First-principles data

At the SCC-DFTB (tight binding) level, Ag (space group R-3m, No. 166) shows a cell volume per atom of 19.3 A^3/atom. As measured, Ag (Fm-3m) has a volume of 17.06 Å³/atom (diffraction).